Computed values

Crystal & Symmetry & System & Functional & Remark & Result & observed \\
\hline
CaAuBi$_2$ & P4/nmm, No. 129 & (101) surface plane, film 12.6 angstroms in thickness & DFT-PBEsol & - & surface formation energy 0.56 J/m^2 & - \\
Y$_9$In$_3$O$_2$ & P-3m1, No. 164 & - & r2SCAN+SOC & - & density of states within about 0.4 eV of the Fermi energy 0.787 states/eV per atom & - \\
In$_2$Te$_5$ & C2/m, No. 12 & - & HISS & - & calculated minimum direct band gap 1.899 eV; direction-averaged hole mass m$_h$ (harmonic mean) 0.313 m_e & - \\
NbMo4 & Fmmm & (010) surface, 4.5 Å film & HISS & - & density of states within about 0.2 eV of the Fermi energy 0.790 states/eV per atom & - \\
cubic CaMn$_7$O$_{12}$ & - & - & DFT-r2SCAN & not the ground state & density of states within about 0.4 eV of the Fermi energy 0.150 states/eV per atom; spin polarization ratio near the Fermi energy 99.86 %; largest atomic spin magnetic moment 3.559 Bohr magnetons & - \\
Ca$_2$VIr$_3$ & P6$_3$/mmc, No. 194 & - & r2SCAN+SOC & - & density of states within about 0.4 eV of the Fermi energy 0.718 states/eV per atom & - \\
K$_3$NaZn$_2$Sn$_2$ & Pm, No. 6 & neutral Zn-on-Na antisite defect, 32 atoms per supercell & vdW-DF2 & - & calculated gap between the highest occupied and lowest unoccupied levels 0.000 eV & - \\
stishovite (SiO$_2$) & - & Si-site Na, 6.25% Na doping & DFT (LDA) & doubtful: the moment doesn't fit the electron count, so bands are partly filled on this k-mesh & total magnetic moment per cell 1.759 Bohr magnetons; largest atomic spin magnetic moment 0.184 Bohr magnetons & - \\
PdPtGe & P6$_3$mc, No. 186 & Ge-site Al, on 1 of 12 sublattice sites & DFT-PBEsol & - & density of states within about 0.4 eV of the Fermi energy 0.355 states/eV per atom & - \\
Nb$_5$S$_2$ & I4/mmm, No. 139 & - & DFT-PBEsol & - & single-crystal elastic constant C33 161.8 GPa; single-crystal elastic constant C44 12.22 GPa; ν (Hill average) 0.366 & - \\
ZrAgIn$_2$ & P4/mmm, No. 123 & Zr-site Hf, on 1 of 8 sublattice sites & SOGGA & - & density of states within about 0.4 eV of the Fermi energy 0.401 states/eV per atom & - \\
WMo$_2$Ge$_4$Si$_2$ & Fmm2, No. 42 & - & DFT-r2SCAN & - & a-axis length 4.648 Å; unit-cell edge length b 8.061 Å; cell length c 13.93 Å; crystallographic density D$_x$ 9.196 g cm⁻³; average nearest-neighbor distance 2.624 Å; minimum distance between any two atoms 2.575 Å & - \\
CuBi$_3$O$_6$ & P2/m, No. 10 & neutral vacant Cu site, supercell size: 40 atoms, reference: pure elements & DFT-PBEsol & - & formation energy 2.79 eV & - \\
La$_3$SeS$_2$ & P-3m1, No. 164 & neutral interstitial La, supercell size: 24 atoms, reference: pure elements & AM05 & doubtful: it includes the strain energy of another functional's geometry & formation energy 4.73 eV & - \\
Sr$_2$Pd$_4$CuSi$_3$ & P-4m2, No. 115 & neutral Cu-on-Si antisite defect (5-fold site), supercell size: 30 atoms, reference: pure elements & DFT-HSE06 & doubtful: it includes the strain energy of another functional's geometry & formation energy 0.90 eV & - \\
CdZn$_4$O$_5$ & I-4, No. 82 & (100) surface plane, film 11.0 angstroms in thickness & optPBE-vdW & - & E$_{vac}$ − E$_{VBM}$ 6.08 eV & - \\
BaNiO3 & P63mc & Cr substitutional on Ni, 1/6 substitution & MVS & - & total magnetic moment per cell 1.987 Bohr magnetons; largest atomic spin magnetic moment 1.696 Bohr magnetons & - \\
ScInN$_2$ & P3m1, No. 156 & Sc-site Y (site 2 of 2), on 1 of 8 sublattice sites & N12-SX & - & calculated largest gap near E$_F$ 2.288 eV; calculated gap between the highest occupied and lowest unoccupied levels 2.288 eV & - \\
CoAsS & Pmn21 & (010) surface, 13.6 Å film & DFT-PBEsol & - & density of states within about 0.2 eV of the Fermi energy 0.214 states/eV per atom & - \\
Pd$_4$In$_3$ & R-3, No. 148 & In-site Zn, on 1 of 12 sublattice sites & DFT-PBEsol & - & density of states within about 0.4 eV of the Fermi energy 0.389 states/eV per atom & - \\
famatinite Cu3SbS4 & I-42m & Al substituting for Sb, 1 in 4 & DFT-PBEsol & - & substitution energy -2.36 eV & - \\
KB2TaO6 & Pmn21 & neutral K vacancy, 40-atom cell, from the pure elements & DFT-r2SCAN & - & formation energy 5.51 eV & - \\
Pd2P & Fm-3m & Zn substituting for Pd, 1 in 16 & r2SCAN+SOC & - & density of states within about 0.4 eV of the Fermi energy 0.559 states/eV per atom & - \\
Ca$_4$Sn$_2$N & I4$_1$/amd, No. 141 & (001) surface plane, film 7.2 angstroms in thickness & DFT-PBEsol & - & work function φ 3.28 eV & - \\
HfSb2 & P4/nmm & - & HISS & - & density of states within about 0.4 eV of the Fermi energy 0.268 states/eV per atom & - \\
NaCl-type MgTe & - & - & vdW-DF-cx & - & mean atomic volume 26.6 Å3/atom & MgTe (P63mc): volume 33.00 Å³/atom (diffraction) \\
Rh2PtAl & I-4m2 & neutral Al-on-Pt antisite, 32-atom cell, from the pure elements & DFT-r2SCAN & - & formation energy -1.12 eV & - \\
Sn3PtS8 & R-3m & neutral S-on-Sn antisite, 24-atom cell, from the pure elements & HSE06+D3(BJ) & doubtful: it includes the strain energy of another functional's geometry & formation energy 3.78 eV & - \\
BaCaCu$_2$Si$_2$ & P-3m1, No. 164 & Si-site Bi, on 1 of 8 sublattice sites & DFT-HSE06 & doubtful & density of states within about 0.4 eV of the Fermi energy 0.349 states/eV per atom & - \\
Pd$_4$Cd$_4$Bi & C2/m, No. 12 & - & DFT-PBEsol & - & mean atomic volume 17.8 Å3/atom & - \\
HgZn$_3$S$_3$Se & R3m, No. 160 & (11-20) surface plane, film 3.9 angstroms in thickness & DFT-HSE06 & - & surface formation energy 0.24 J/m^2 & - \\
CdSn4Te5 & I4/mmm & neutral Te vacancy (next to 1 Cd and 5 Sn), 50-atom cell & r2SCAN+SOC & - & density of states within about 0.4 eV of the Fermi energy 0.181 states/eV per atom & - \\